First-principles data

Formula  Space group  Case  Functional  Remark  Result  experiment
ordered Hf0.5Ti0.5Ge  R-3m  -  r2SCAN  -  ΔEf -0.61 eV atom⁻¹  -
W2MoTaN4  P3m1  -  PBEsol  -  DOS within ~0.2 eV of EF 0.324 states/eV per atom  -
ordered In0.5Al0.5Sb  P3m1  -1% biaxial strain in the (0001) plane  PBEsol  without LO-TO splitting  highest optical phonon frequency at Γ 308 cm-1  -
LaTbTe6  -  atomically thin sheet, +0.8% biaxial strain in its plane  PBEsol  -  mean nearest-neighbor separation 3.136 Å; vertical height h between the lowest and highest atoms 9.124 Å; minimum distance from Te to its nearest neighbors 3.084 Å; largest Te–ligand distance in the first coordination shell 3.357 Å  -
ordered Ba0.5Sr0.5HfO3  P4/mmm  +1.5% biaxial strain in the (001) plane  PBEsol  -  (001) out-of-plane strain -0.634 %  -
ordered InSe0.625S0.375  P3m1  -  PBE+D3(BJ)  -  lowest optical phonon frequency at Γ (imaginary shown as negative) 13.09 cm-1  -
CdSnS2  R3m  -  rev-vdW-DF2  -  directional harmonic mean hole mass ⟨1/mh*⟩⁻¹ 0.849 m0  -
niobium (Nb)  Im-3m  -  r2SCAN  -  incompressibility 174 GPa  bulk modulus 169 GPa (298 K, isothermal, ultrasonic)
ordered K0.5Li0.5Te  P6_3/mmc  at 6 GPa  HSE06  -  calculated energy gap 0.00 eV  -
ordered InAs0.2Sb0.8  P4/mmm  -  optB86b-vdW  doubtful: it includes the strain energy of another functional's geometry  ΔEf 0.11 eV atom⁻¹  -
CsCl-type iron rhodium  -  -  PBEsol  -  DOS within ~0.2 eV of EF 1.022 states/eV per atom; avg. Fermi velocity vF 3.065 10⁵ m/s; spin polarisation of the electronic states near the Fermi level -74.95 %; Hill-averaged shear modulus GH 86.36 GPa; E_Hill 230.1 GPa; elastic stiffness constant C11 294.3 GPa  Young's modulus 170 GPa (measured Young's modulus)
SnFe6LiGe3  R3m  -2.4% biaxial strain in the (0001) plane, other dimensions held  PBE  -  DOS within ~0.4 eV of EF 0.771 states/eV per atom; spin polarisation of the electronic states near the Fermi level -42.97 %; maximum site-projected spin moment 1.861 Bohr magnetons; strain energy per atom 15.79 meV per atom; mean in-plane stress σ∥ (positive = tensile) -7.259 GPa  -